According to r²SCAN, magnesium ditantalate (Pbcn) has a calculated band gap of 4.64 eV. Experiment gives MgTa2O6 (P42/mnm) an optical gap of 4.28 eV (at an unstated temperature, from the absorption edge in transmission, on a single crystal). At the HSE06 level, PrTaO4 (I41/amd) (remark: 4f levels left out) shows a calculated band gap of 6.12 eV. According to r²SCAN, Mo6GeSi (Pm-3) has a calculated band gap of 0.00 eV. At the r2SCAN+rVV10 level, Ga2ZnSiP4 (I-42m) shows a calculated band gap of 1.68 eV. According to r²SCAN, Mo3Nb8RhO32 (P1) has a calculated band gap of 0.97 eV. At the HSE06 level, Al2Ca4Si2O11 (C2) shows a calculated band gap of 6.57 eV. According to HSEsol, Ca7Ag16BSe16 (Cm) has a calculated band gap of 0.00 eV. According to HSE06, PrCd3P3 (P63/mmc) (remark: 4f levels left out) has a calculated band gap of 0.98 eV.